Computed values

compound	symmetry	system	experimental value	method	calculated minimum vertical band gap [eV]
Ag1 La3 S7 Sn1	P63, no. 173	-	-	HSE06@PBE	3.299
Se8 Si3 Sn1	P-4, no. 81	-	-	GLLB-SC	2.833
MoSeTe	P-6m2	-1.2% biaxial strain in the (0001) plane	-	HSE03	0.933
Al1 In3 N4	P3m1, no. 156	-	-	PBE0@PBE	1.806
AgReO4	I41/a	-	-	WC	1.983
cubic perovskite LaAlO3	-	+3% [111] uniaxial strain, lateral dimensions fixed	unstrained LaAlO3 (R-3c): band gap 5.6 eV (single crystal, optical measurement)	PBEsol+D3(BJ)	3.246
cassiterite (SnO2)	-	at 4 GPa	SnO2 (P42/mnm): band gap 3.7 eV (n-type)	HSE06@PBE	2.978
Mg1 O6 Sn2 Zn1	R3, no. 146	at 2 GPa	-	DFT (r2SCAN)	2.790